{"compound": "InBAlN3", "space_group": "P3m1", "method": "PET-MAD-S 1.6 (machine-learned potential)", "volume [Å³/atom]": 10.6}
{"compound": "NiSb", "space_group": "F4̄3m, No. 216", "measured": "NiSb (P63/mmc): volume = 17.28 Å³/atom (diffraction)", "method": "PET-OMat-S (machine-learned potential)", "volume [Å³/atom]": 23.0}
{"compound": "In₂S₃", "space_group": "R3̄m, No. 166", "system": "+0.75% biaxial strain parallel to (0001)", "measured": "unstrained In2S3 (R-3c): volume = 21.83 Å³/atom (diffraction)", "method": "PET-OMat-S+D3(BJ) (machine-learned potential)", "volume [Å³/atom]": 22.3}
{"compound": "MnRu₃O₈", "space_group": "C2/m, No. 12", "system": "+1.5% biaxial strain parallel to (001)", "method": "PET-OMat-S (machine-learned potential)", "volume [Å³/atom]": 10.8}
{"compound": "ReWS₂Se₂", "space_group": "P6̄m2, No. 187", "system": "+1.5% biaxial strain parallel to (0001)", "method": "rev-vdW-DF2", "volume [Å³/atom]": 19.1}
{"compound": "GdBiFe2O6", "space_group": "Pmc21", "method": "PBE+U", "volume [Å³/atom]": 12.1}
{"compound": "CoRu₃", "space_group": "P6̄m2, No. 187", "system": "-1% biaxial strain parallel to (0001)", "method": "PET-OMat-S (machine-learned potential)", "volume [Å³/atom]": 12.9}
{"compound": "WCO", "space_group": "C2/m, No. 12", "method": "r²SCAN", "volume [Å³/atom]": 9.5}